DFT results

scheelite ZrGeO4 by Boltzmann equation in r²SCAN → max-to-min anisotropy ratio of the phonon thermal conductivity at 300 K from r²SCAN BTE calculations 1.59, 300 K lattice thermal conductivity (LTC) in the lowest-κ direction from r2SCAN Boltzmann transport calculations 9.52 W m-1 K-1, mean phonon Γ/ω (r2SCAN, 300 K) 1.1 %, lattice thermal conductivity (κxx + κyy + κzz)/3 at 300 K (r2SCAN, BTE) 13.27 W m-1 K-1
rhombohedral GeS2 (space group R-3m, No. 166) by a photodiode's simulation (drift-diffusion, with HSE06's gap and AMSET on r²SCAN's bands) → photodiode 3 dB bandwidth 4.13 GHz, bandwidth × quantum efficiency 4.13 GHz, photodiode saturation current density 321.1 A/cm², quantum efficiency η at λ = 355 nm 100 %
spinel CoCr2O4 (space group Fd-3m, No. 227) by r²SCAN+U, quasi-harmonic to first order → average linear thermal expansion coefficient at 300 K (r2SCAN+U) 5.0 ×10⁻⁶ K⁻¹, mean linear thermal expansion coefficient from 300 to 1000 K calculated with r2SCAN+U 6.6 ×10⁻⁶ K⁻¹, thermodynamic Grüneisen parameter at 300 K from r2SCAN with a Hubbard U correction 1.02, thermal pressure coefficient (∂P/∂T)_V at 300 K (r2SCAN+U) 2.91 MPa/K; vs expt.: linear thermal expansion coefficient = 7.4 10⁻⁶/K (298 to 1173 K, Setsys thermal analyser)
tetragonal CoPt8 (space group I4/mmm, No. 139) by DFT (r2SCAN) → maximum magnetic moment on an individual atom 2.35 μB, saturation magnetisation μ_0M_s 0.37 T, magnitude of the spin polarisation of the Fermi-level density of states 16 %, energy advantage of parallel spin alignment over the best alternative arrangement 18 meV per magnetic atom
orthorhombic Ca3Ni2Sn7 (space group Cmmm, No. 65), element: Sn by r²SCAN+rVV10, calibrated → tin-119 chemical isomer shift 2.14 mm/s
Sr3CaIrO6 (space group R-3c), (10-11) surface by DFT (r2SCAN) → specific surface energy 1.3 J/m^2
tetragonal Hf4NiAs (space group I422, No. 97) by DFT (r2SCAN) → volume 18 A^3/atom
monoclinic Ni2V4O9 (space group Cc, No. 9) by r²SCAN+U → highest Γ-point phonon frequency without LO–TO splitting 677 cm^-1, strength of the most intense infrared absorption line normalised to the summed strength of all lines 6 %, IR intensity of the strongest mode 1195 km/mol per formula unit, volume-normalized sum of all IR mode intensities 131.54 km/mol per Å³